Simulation summary

crystal; symmetry; case; method; calculated direct gap Eg,dir [eV]; experiment
Rb4LiH5; R-3m, rhombohedral; -; BLYP; 3.071; -
CdZnGe2Sb4; I-4, tetragonal; -; HSE06 hybrid DFT; 0.242; -
KAg3ZrSe4; P-43m; -; AM05; 1.811; -
MgGeF4; Amm2, orthorhombic; -; HSE06 hybrid DFT; 5.878; -
tetradymite-type Bi2Se2Te; -; at 6 GPa; HSE06+D3(BJ); 0.887; Bi2Se2Te (alloy, R-3m) at ambient pressure: band gap = 0.25 eV (ARPES at 10-80 K)
silver zinc tin sulfide; I-42m, tetragonal; +1.5% biaxial strain in the (001) plane, other dimensions held; BEEF-vdW; 0.302; -
HfRuAl2; F-43m, cubic; on the lattice of TiRuAl2; MN12-SX; 0.721; -
K2NiF4-type C2S; I4/mmm, tetragonal; -; RS-DDH; 7.823; -
Ge3TiO8; P2/m; on the lattice of Ge3SiO8; HSE06 hybrid DFT; 3.324; -
Zn2SSe; P3m1; -; DD-r2SCANH; 3.044; -
GaAl2N2P; Cm, monoclinic; +2.4% biaxial strain in the (100) plane, other dimensions held; HSE06 hybrid DFT; 1.226; -
Al2PAs; P3m1, trigonal; +1.5% uniaxial strain along [0001]; HSE06 hybrid DFT; 2.837; -
Ba2MgS2I2; I4/mmm; -; DFT-LDA; 2.489; -
Pb2LaNbO6; I4/m, tetragonal; on the lattice of Ba2LaNbO6; WC; 1.798; -
Rb2AuI; Cmcm, orthorhombic; -; MGGAC; 0.724; -
GeClF; Pnma, orthorhombic; -; PBE0-1/3; 5.206; -